Computed values

Compound	Symmetry	Case	expt.	Theory	Remark	Total magnetic moment per atom [μB/atom]
NiCo2In3	P4/mmm	-	-	PBEsol+SOC	-	0.2
hafnium tin vanadium selenide Hf₂SnVSe₈	P3m1, trigonal	-	-	MS1	-	0.1
ordered MnAl₀.₅In₀.₅	P4/mmm, tetragonal	-	-	r²SCAN+SOC	-	1.7
HgMn₄SeTe₄	I-4, tetragonal	at the lattice parameters of Cd₄HgSeTe₄	-	HSE06 hybrid DFT	-	2.0
intermetallic Mn₃Pt₂	P4/mmm, tetragonal	uniaxially strained by +2% along [100], zero transverse strain	-	GGA-PBEsol	not the ground state; doubtful	1.8
MnNiO2	Cmmm	-	-	GGA-PBEsol	-	1.1
BaSr2NiO4	C2/c	at 7.5 GPa	-	optB88-vdW	-	0.2
Hg2Mn3S2Te3	R3m	on the lattice of Hg2Zn3S2Te3	-	HSE06 hybrid DFT	-	1.5
intermetallic Ti₂MnVPt₄	Cmmm, orthorhombic	-	-	GGA-PBEsol	doubtful	0.3
ordered MnS₀.₂₅Te₀.₇₅	R3m, rhombohedral	at the lattice parameters of Zn₄STe₃	-	BLYP	-	2.2
Ti3Cu2Zn	P4/mmm	on the lattice of Sc3Cu2Zn	-	AM05	-	0.3
L12 FePd3	Pm-3m	at 5 GPa	FePd3 (Pm-3m) at ambient pressure: net moment 1.1 μB/atom (reduced to 0 K, by magnetic induction measurements)	HSE06 hybrid DFT	-	1.2
GdOSi	C2/m, monoclinic	under uniaxial strain of -2% in the [11-20] direction	-	r²SCANh	-	0.0
CCrFe₂Sn	P4/mmm, tetragonal	under uniaxial strain of +3% in the [001] direction	-	r2SCAN meta-GGA	-	1.4
manganese gallium sulfide MnGa₂S₄	I-4, tetragonal	-	-	mBJ	-	0.7
CrMn2Ni	P4/mmm	+1.5% uniaxial strain along [100]	-	PBEsol+SOC	doubtful	1.2